Crystal	Space group	Case	Functional	Result	observed
chalcopyrite CuGaSe2	-	under uniaxial strain of +1.6% in the [100] direction	PBEsol	strain energy 0.923 meV per atom; axial stress under uniaxial loading (tensile positive) 0.874 GPa	-
intermetallic Hf2Rh	P-3m1	-	PBEsol	formation enthalpy -0.41 eV/atom	Hf2Rh (Fd-3m): formation enthalpy = -201 kJ/mol (give or take 0.016)